Calculated properties

Task: estimate the PET-OMat-S (machine-learned potential) result for CrLiTe$_{2}$ [P-3m1, no. 164].
Answer: minimum optical phonon frequency ω$_{min}$ at the Γ point (imaginary modes negative) 115.3 cm⁻¹

Q: What does TPSS give for TiOF2 [P4/mmm] (at 1.5 GPa)?
A: The theoretical bandgap is 2.48 eV.
As measured, TiOF2 (cubic, Pm-3m) at ambient pressure has a band gap of 2.97 eV (powder, UV-Vis diffuse reflectance).

Task: estimate the PBEsol result for NbTaYLaO$_{8}$ [P2, no. 3].
Answer: hole effective mass (harmonic mean over directions) 1.855 mₑ

Q: What does PBE0@PBE give for Li2TaNbO6 [C2]?
A: The theoretical bandgap is 6.46 eV.

Q: What does RPBE give for MgHgS2 [P-4m2]?
A: The cell volume per atom is 25.8 Å^3/atom.

Q: What does LDA give for FeCdSb2S2 [Pm]?
A: The average of the 6 shortest interatomic distances from the Fe site is 2.383 Å.

Q: What does PBE give for RhRu2Al3 [P-3m1] (on the lattice of RhNi2Al3)?
A: The bulk resistivity × MFP, c direction is 9.598 10⁻¹⁶ Ω m².

Q: What does PBE give for TiNbO$_{4}$ [Cmmm, no. 65]?
A: The formation energy from the elements is -2.81 eV/atom.

Task: estimate the LDA result for Sn$_{2}$Mo [P6$_{2}$22, no. 180].
Answer: cell volume per atom 18.7 Å^3/atom

Task: estimate the PBE result for AlCuNi [P3m1, no. 156] (+3.6% biaxial strain in the (10-10) plane, other dimensions held) (remark: doubtful: it includes the strain energy of another functional's geometry).
Answer: E(ε) − E(0) 0.354 meV/atom

Task: estimate the PBEsol result for La2YLuO6 [P3m1] (-2.25% biaxial strain in the (0001) plane) (remark: doubtful).
Answer: conduction-band effective mass 1.41 mₑ

Task: estimate the r²SCAN+rVV10 result for GaP [P6$_{3}$/mmc, no. 194].
Answer: cell volume per atom 24.4 Å^3/atom
Experiment gives GaP (F-43m) a volume of 20.24 Å³/atom (diffraction).

Q: What does PBEsol give for SnPbBa$_{2}$Se$_{6}$ [P4/mmm, no. 123]?
A: The theoretical density is 5.824 g/cm³, the mean NN distance is 2.851 Å, the a-axis lattice constant is 5.352 Å, the c-axis length is 10.69 Å and the average of the 6 shortest interatomic distances from the Pb site is 2.710 Å.

Task: estimate the PBE result for K5NCl2 [P4/mmm].
Answer: theoretical density 1.793 g/cm³, mean NN distance 3.099 Å, a-axis lattice constant 4.810 Å, c-axis length 11.23 Å and average of the 9 shortest interatomic distances from the Cl site 3.567 Å

Q: What does PBE give for Tl3NbSe4 [I-43m]?
A: The hole effective mass (harmonic mean over directions) is 0.719 mₑ.

Task: estimate the r2SCAN result for ordered SnSi$_{1.5}$Ge$_{0.5}$C$_{2}$ [Cm, no. 8] (+2% biaxial strain in the (001) plane) (remark: doubtful: the k-mesh, or the interpolation on it, may be too coarse).
Answer: average DOS within approximately ±0.2 eV of the Fermi level 0.083 states/eV per atom

Q: What does PBEsol give for Sn$_{3}$HfS$_{8}$ [P-4m2, no. 115]?
A: The cell volume per atom is 21.8 Å^3/atom.

Q: What does PBE+U give for Mn3Ag4ZnO8 [C2/m]?
A: The highest spin magnetic moment among all atomic sites is 3.920 μ_B.

Task: estimate the LDA result for ordered In$_{0.75}$Ga$_{0.25}$Sb$_{0.25}$As$_{0.75}$ [Pmm2, no. 25] (+1% biaxial strain in the (001) plane).
Answer: E(ε) − E(0) 1.393 meV/atom and avg. in-plane stress (+ = tension) 0.780 GPa

Q: What does PBE give for BC$_{2}$N [P222$_{1}$, no. 17] (at 4 GPa)?
A: The maximum first-shell bond length around carbon is 1.573 Å and the relative change in volume ΔV/V$_{0}$ is -1.040 %.

Task: estimate the r2SCAN result for ordered Cd$_{0.75}$Zn$_{0.25}$S$_{0.5}$Se$_{0.5}$ [Cmm2, no. 35].
Answer: formation energy from the elements -0.81 eV/atom

Q: What does r2SCAN give for SnSe2O6 [Pa-3] (+0.75% uniaxial strain along [001])?
A: The theoretical density is 4.429 g/cm³, the mean NN distance is 1.750 Å, the distance from oxygen to the closest atom in its first coordination shell is 1.712 Å, the maximum first-shell bond length around oxygen is 1.713 Å and the mean strain normal to the load axis is -0.266 %.
In experiments on unstrained SnSe2O6 (α, cubic, Pa-3), the density is 4.534 g/cm³ (single crystal, calculated from X-ray cell).

Task: estimate the PBEsol result for Co$_{2}$NiAs$_{2}$Cl$_{2}$ [Cm, no. 8] (+1.5% shear strain between [010] and [001]).
Answer: average DOS within approximately ±0.4 eV of the Fermi level 0.526 states/eV per atom, E(ε) − E(0) 0.403 meV/atom and τ 0.548 GPa

Q: What does PBEsol give for Cs2SnBrI5 [I4mm]?
A: The cell volume per atom is 41.9 Å^3/atom.

Task: estimate the MS2 result for HfSrO$_{3}$ [Cmcm, no. 63] (remark: doubtful: it includes the strain energy of another functional's geometry).
Answer: formation energy from the elements -3.56 eV/atom
In the lab, HfSrO3 (monoclinic) shows a formation enthalpy of -1827 kJ/mol.

Q: What does PBE+U give for HgCoF5 [P21/c]?
A: The highest spin magnetic moment among all atomic sites is 3.230 μ_B.

Task: estimate the PBEsol result for TiSiO$_{4}$ [F-43m, no. 216] (at 3 GPa).
Answer: a-axis lattice constant 7.843 Å, theoretical density 1.927 g/cm³, mean NN distance 1.642 Å, distance from titanium to the closest atom in its first coordination shell 1.782 Å, maximum first-shell bond length around titanium 1.782 Å and relative change in volume ΔV/V$_{0}$ -2.430 %

Q: What does PBEsol give for NbTa$_{6}$C$_{7}$ [Immm, no. 71] (-1% biaxial strain in the (001) plane)?
A: The cell volume per atom is 10.8 Å^3/atom.

Q: What does LDA give for Ti$_{2}$BaSb$_{2}$S [P4/mmm, no. 123]?
A: The net spin moment is 0.00 μB/atom.

Q: What does r2SCAN give for Ga2AlPSb2 [P3m1] (+0.75% biaxial strain in the (0001) plane)?
A: The cell volume per atom is 26.5 Å^3/atom.

Task: estimate the revPBE result for C$_{2}$Si$_{3}$ [Cm, no. 8] (-3.6% uniaxial strain along [100]).
Answer: average DOS within approximately ±0.2 eV of the Fermi level 0.112 states/eV per atom

Q: What does r2SCAN give for SnCr$_{3}$O$_{8}$ [C2/m, no. 12]?
A: The net spin moment is 0.50 μB/atom.